Computed values

* ScAg2 in I4/mmm, (001) surface, 9.0 Å film: optB88-vdW density of states within about 0.2 eV of the Fermi level 0.957 states/eV per atom
* MgGeN2 in P3m1, (11-20) surface, 8.0 Å film: GGA-PBEsol surface energy 1.23 J/m²
* hafnium zirconate (HfZrO4) in P21/m, (0 1 0) surface plane, 3.6 Å thick layer: PBE0@PBE calculated band gap 6.30 eV
* WMo2CrN4 in P-3m1: LDA lattice constant a 2.799 Å, lattice constant c 10.96 Å, density 10.81 g/cm³, mean distance to the nearest neighbour 2.102 Å, shortest distance between two atoms 2.044 Å
* (1 1 0)-oriented rocksalt sodium bromide surface in Fm-3m, 8.5 Å thick layer: HSE calculated band gap 4.82 eV [experiment: bulk NaBr (rock-salt, Fm-3m): band gap = 7.5 eV (approximate)]
* InGaNAs in R3m, (11-20) surface, 7.4 Å film: LDA ionization potential 4.85 eV
* NbPBr in P-6m2, under -0.75% of biaxial strain in the (0001) plane: PBE+D3(BJ) density of states within about 0.4 eV of the Fermi level 0.557 states/eV per atom
* zinc monoxide (ZnO) in P42/mnm: GGA-PBEsol volume 12.4 Å³ per atom [experiment: ZnO (P63mc): volume = 11.90 Å³/atom (298 K, diffraction)]